Computed values

Compound; Symmetry; System; Theory; Volume [Å³/atom]; measured
KW3Te3 (potassium tungsten telluride); P6_3/m; -; r²SCAN+rVV10; 26.6; -
Pr-Ru-Cd compound Pr2RuCd4; P4/nmm; -; r2SCAN; 23.2; -
Hf3BeB5 (hafnium beryllium boride); P-62m; -; r2SCAN; 10.3; -
Sn6Ti2Ge2O5; P2_1; -; r2SCAN; 22.0; -
AlRhO3; R3m; -; r2SCAN; 9.8; -
Li6MoO6 (lithium molybdenum oxide); R-3; -; r2SCAN; 9.3; -
sulvanite-type TaCu3Te4; -; -; r²SCAN+rVV10; 25.7; -
Ca3LaSi4 (calcium lanthanum silicide); Pmm2; -; r2SCAN; 24.2; -
CaFe2As2 (calcium iron arsenide); I4/mmm; -; r2SCAN; 18.6; -
SbO2; P4_2/mnm; -; r2SCAN; 13.6; SbO2 (Pna21): volume 12.90 Å³/atom (diffraction)
CeSn7O16 (cerium tin oxide); P-42_1m; nonmagnetic calculation; HSE06; 12.4; -
GaBr (gallium bromide); Cmcm; -; r²SCAN+D4; 26.8; -